First-principles data

mBEEF predicts that AgNaS4SnZn [I-4] has a mean atomic volume of 24.1 Å^3/atom.

r2SCAN+rVV10 predicts that STe5Ti3 [P3m1] has a mean atomic volume of 26.1 Å^3/atom.

DFT-PBEsol predicts that BaSrCrTaO6 [F-43m] (remark: not the ground state) has a mean atomic volume of 12.4 Å^3/atom.

DFT-PBEsol predicts that WTi3C4 [Amm2] has a B_0 of 193 GPa.

HSE06+BSE gives KMgN3O6 [R3] a ground-state direct-exciton binding energy of 3.686 eV and an energy of the first bright exciton of 3.337 eV.

r2SCAN+SOC predicts that Au3BiInSn [R3] has a calculated E_g of 0.00 eV.

HSE12s predicts that AlNb2W3 [R-3m] has a mean density of states in a window of roughly ±0.2 eV centred on E_F of 0.454 states/eV per atom.

DFT-PBEsol predicts that BaAl2PtAu [I4mm] has a ρλ along the c-axis of 23.21 10⁻¹⁶ Ω m².

DFT (LDA) gives Bi2O4Sr [R-3m] a minimum optical phonon frequency ω_min at the Γ point (imaginary modes negative) of 44.30 cm⁻¹.

DFT-PBEsol predicts that BaI10La2Sr [C2] (remark: doubtful: the cell and its end members may not have kept one structure) has a ΔE_mix vs. C2/c BaLaI5 and C2/c SrLaI5 of 0.822 meV atom⁻¹.

When TiPd (Pm-3m) is measured, the volume is 16.08 Å³/atom (diffraction). mBEEF gives TiPd [P4/mmm] a mean atomic volume of 15.5 Å^3/atom.

DFT (r2SCAN) predicts that BaNi3 [R-3m] has a minimum optical phonon frequency ω_min at the Γ point (imaginary modes negative) of 45.48 cm⁻¹.

hybrid DFT (HSE06) predicts that AuHfPtRh [Pmmm] has a mean atomic volume of 16.1 Å^3/atom.

SevenNet-l3i5 (machine-learned potential) gives GdOSi [C2/m] a mean atomic volume of 17.4 Å^3/atom.

hybrid DFT (HSE06) predicts that AgI6NaSn2 [R3] has a calculated lowest direct bandgap of 2.423 eV.

DFT-PBEsol predicts that In2AlPTe3 [Cm] has a mean atomic volume of 30.1 Å^3/atom.